According to PBE, Ti2PbCN2 in P3m1, no. 156 has an atomic volume of 12.8 Å³/atom.
At the MACE-MPA-0 (machine-learned potential) level, Fe2CoPt in Pmm2, no. 25 (ε_biax = +0.8% in the (001) plane) shows an atomic volume of 12.9 Å³/atom.
At the MACE-MPA-0 (machine-learned potential) level, ψ-Au3In2 shows an atomic volume of 22.1 Å³/atom.
At the PET-OMat-S+D3(BJ) (machine-learned potential) level, ordered W0.5Mo0.5S1.5Se0.5 in P3m1, no. 156 (ε_biax = +0.8% in the (0001) plane) shows an atomic volume of 18.3 Å³/atom.
According to PET-OMat-S (machine-learned potential), SrTiNi2As2 in R3m has an atomic volume of 18.8 Å³/atom.
As measured, unstrained NbS2Cl2 (C2/m) has a volume of 21.75 Å³/atom (diffraction). According to PBE+D3(BJ), NbS2Cl2 in C2/m, no. 12 (uniaxial strain ε = -1.6% along [100]) has an atomic volume of 20.8 Å³/atom.
At the PBE level, Ti4Nb4C5 in Cm, no. 8 (ε_biax = +2.4% in the (001) plane) shows an atomic volume of 13.2 Å³/atom.
At the LDA level, PbHgS2 in R-3m, no. 166 (under 8 GPa) shows an atomic volume of 20.3 Å³/atom.
At the PBEsol level, LuVO3 in Pm-3m shows an atomic volume of 10.6 Å³/atom.
According to SevenNet-l3i5 (machine-learned potential), Mg5Zn2Se7 in Immm, no. 71 has an atomic volume of 20.5 Å³/atom.
Experimentally, Ta (P-421m) has a volume of 18.44 Å³/atom (295 K, diffraction). According to PBEsol, beta-tantalum in P42/mnm, no. 136 has an atomic volume of 18.1 Å³/atom.
According to PET-OMat-S (machine-learned potential), BaYbPBr in R3m, no. 160 (uniaxial strain ε = -3.6% along [0001]) (remark: doubtful: it relaxed to a cell whose proportions differ from the given one's by over 8%) has an atomic volume of 28.9 Å³/atom.
Experiment gives NaCuSe (P4/nmm) a volume of 19.11 Å³/atom (diffraction). At the r2SCAN level, NaCuSe in P4/nmm, no. 129 shows an atomic volume of 18.8 Å³/atom.
At the rev-vdW-DF2 level, PdReTe4 in P-3m1, no. 164 (under 6 GPa) shows an atomic volume of 23.2 Å³/atom.
According to PET-OMat-S (machine-learned potential), CoNiSb6 in C2/m, no. 12 (ε_biax = -2% in the (001) plane) has an atomic volume of 23.5 Å³/atom.
At the Stillinger-Weber (force field) level, ordered Cd0.5Zn0.5Te in R3m, no. 160 shows an atomic volume of 31.0 Å³/atom.